Within HSE06 hybrid DFT, Nb substituting for Ti in Hf2TiGeO8 (Pmmm) (1 in 4) is found to have a theoretical largest gap near E_F of 2.927 eV, a total spin moment per cell of 1 Bohr magnetons and a highest spin moment of any atom of 0.611 Bohr magnetons.
Within HSE06 hybrid DFT, Sn(Al) (next to 4 As) in In₂AlPAs₂ (P1) (1 out of 4) is found to have a theoretical largest gap near E_F of 0.740 eV and a theoretical highest occupied to lowest unoccupied eigenvalue gap of 0.000 eV.
LiNbO3-type zinc metatitanate was studied in HSE06 hybrid DFT, where its theoretical largest gap near E_F equals 4.570 eV and its theoretical highest occupied to lowest unoccupied eigenvalue gap equals 4.570 eV. As measured, ZnTiO3 (R-3) has a band gap of 3.1 eV.
V(Pt)⁰ (next to 3 Se and 3 Te) in a sheet of Pt₃Se₄Te₂ (27-atom supercell) was studied in vdW-DF2, where its theoretical largest gap near E_F equals 0.284 eV and its theoretical highest occupied to lowest unoccupied eigenvalue gap equals 0.284 eV.
Within r2SCAN meta-GGA, Ga(Si) (site 2 of 2) in MgHgSi₂As₄ (I4̄) (1 out of 16) is found to have a theoretical largest gap near E_F of 1.090 eV and a theoretical highest occupied to lowest unoccupied eigenvalue gap of 0.000 eV.
S(As) in Al₄PAsSb₂ (Pmm2) (1 out of 4) was studied in HSE06 hybrid DFT, where its theoretical largest gap near E_F equals 1.066 eV and its theoretical highest occupied to lowest unoccupied eigenvalue gap equals 0.000 eV.
Within GGA-PBEsol, Br(F) in lanthanum fluoride sulfide (P4/nmm) (dopant: Br, 12.5%) is found to have a theoretical largest gap near E_F of 0.991 eV and a theoretical highest occupied to lowest unoccupied eigenvalue gap of 0.991 eV. Experimentally, undoped LaSF (P4/nmm) has an optical gap of 2.8 eV (at an unstated temperature).
Within GGA-PBEsol, O(F) (3-fold site) in potassium manganese trifluoride (Pnma) (dopant: O, 4.17%) (remark: not the ground state) is found to have a theoretical largest gap near E_F of 0.604 eV and a theoretical highest occupied to lowest unoccupied eigenvalue gap of 0.000 eV.